crystal  symmetry  case  measured  functional  remark  result
gamma-GaSe  R3m  -  GaSe (hexagonal, P63/mmc): electron mass 1.6 m_e (along c)  PBE+D3  -  electron effective mass 0.11 m_e
Mg3CdZn2O6  No. 156  -  -  mBJ  -  computed smallest direct gap 3.205 eV
rock-salt lanthanum nitride  -  -  -  PBE+D4  -  shear modulus (Hill average) 74.03 GPa; Young's modulus (Hill average) 186.0 GPa; elastic constant C11 224.8 GPa; elastic constant C12 78.50 GPa; elastic constant C44 74.61 GPa
Ga3PSb2  I4/mmm  on the lattice of In3PSb2  -  r2SCAN+rVV10  -  density of states within about 0.2 eV of the Fermi level 0.571 states/eV per atom
PtPdGeSi  No. 8  -  -  GGA-PBEsol  -  formation energy -0.60 eV/atom
rutile-type ferrous fluoride  -  under biaxial strain of +2% in the (001) plane  unstrained FeF2 (rutile, P42/mnm): ordered moment 3.93 μB (single crystal, for Fe, high-energy nonresonant magnetic x-ray diffraction)  rSCAN  -  largest spin moment on one atom 3.437 μB
titania-II  -  under uniaxial strain of -0.8% in the [001] direction  unstrained TiO2 (rutile, P42/mnm): highest zone-centre phonon 826 cm⁻¹ (Raman)  GGA-PBEsol  without LO-TO splitting  highest zone-center phonon 806 cm-1
AsPS4  No. 82  -  -  GGA-PBE  doubtful  mean electronic relative permittivity 7.476; long-wavelength refractive index (mean over directions) 2.734
HfO2  -  sheet  -  PBEsol+SOC  -  electron affinity 3.24 eV
WNb3Si4  Pm  -  -  GGA-PBE  -  density of states within about 0.2 eV of the Fermi level 0.609 states/eV per atom
InAlO3  No. 160  -  -  SevenNet-0 (machine-learned potential)  without LO-TO splitting  highest zone-center phonon 638 cm-1
ordered Pd2Si0.5Ge0.5  No. 187  -  -  GGA-PBEsol  without LO-TO splitting  highest zone-center phonon 295 cm-1
Al6P5As  P-4m2  -  -  GFN1-xTB (tight binding)  -  shear modulus (Hill average) 36.15 GPa; Young's modulus (Hill average) 92.42 GPa; elastic constant C11 125.2 GPa; elastic constant C12 29.57 GPa; elastic constant C13 53.53 GPa; elastic constant C33 101.3 GPa
Fe2OSe  No. 123  -  -  r2SCAN+rVV10  not the ground state; doubtful  formation energy -0.72 eV/atom
Au3Pb  No. 59  -  -  PET-MAD-S 1.6 (machine-learned potential)  -  volume 21.6 Å³/atom
ZrBeSi  No. 194  under biaxial strain of +1.5% in the (10-10) plane  -  WC  -  energy relative to the unstrained cell 5.567 meV/atom; mean in-plane stress, positive in tension 4.439 GPa